Calculated properties

In the lab, Ag (Fm-3m) shows a volume of 17.05 Å³/atom (293 K, diffraction). According to CHGNet 0.3.0 (machine-learned potential), Ag [Fm-3m] has a volume of 18.0 Å³/atom.

At the GGA-PBEsol level, MgCdZn2S4 [Amm2] (+3.6% biaxial strain in the (010) plane) shows a hole mass (harmonic mean over directions) of 0.398 m_e, an energy relative to the unstrained cell of 19.59 meV/atom and a mean in-plane stress, positive in tension of 4.153 GPa.

According to HSE06@PBE, ordered In₀.₂₅Ga₀.₇₅Se₀.₇₅S₀.₂₅ [P3m1, no. 156] (+1.6% biaxial strain in the (0001) plane, other dimensions held) has a computed band gap of 1.09 eV.

According to GGA-PBE, ordered Mg₀.₅Zn₀.₅WO₄ [P2, no. 3] (+2% biaxial strain in the (001) plane) has a hole mass (harmonic mean over directions) of 2.501 m_e, an energy relative to the unstrained cell of 5.246 meV/atom and a mean in-plane stress, positive in tension of 3.716 GPa.

Measurements on unstrained AgAlTe2 (I-42d) find a volume of 29.31 Å³/atom (diffraction). At the GGA-PBEsol level, AgAlTe₂ [P3̄m1, no. 164] (+3% biaxial strain in the (0001) plane) shows a volume of 25.1 Å³/atom.

At the WC level, ordered HgS₀.₅Se₀.₅ [R3̄m, no. 166] (remark: doubtful: it includes the strain energy of another functional's geometry) shows a formation energy of -0.10 eV/atom.

According to PET-OMAD-S (machine-learned potential), Ni₃Au₂Cd₃ [Pmmm, no. 47] (+1.6% biaxial strain in the (001) plane) has an energy relative to the unstrained cell of 3.421 meV/atom and a mean in-plane stress, positive in tension of 2.092 GPa.

At the PET-OMAD-S+D3(BJ) (machine-learned potential) level, NaTaSeS [P6̄m2, no. 187] shows a volume of 17.7 Å³/atom.

At the PW91 level, BiTe [Fm3̄m, no. 225] (+0.5% biaxial strain in the (110) plane) shows a density of states within about 0.2 eV of the Fermi level of 0.835 states/eV per atom.

At the GGA-PBEsol level, KCrAs₂O₇ [C2, no. 5] (-4.5% biaxial strain in the (001) plane) (remark: doubtful: the cells may differ in a second way, such as a distortion that only some of them made, so their differences needn't come from the stated change) shows a volume of 17.1 Å³/atom.

According to LDA, SbB3N4 [P-6m2] has a volume of 10.8 Å³/atom.

At the GGA-PBEsol level, AuInO2 [P4mm] shows a density of states within about 0.2 eV of the Fermi level of 0.603 states/eV per atom and a mean Fermi velocity of 2.251 10⁵ m/s.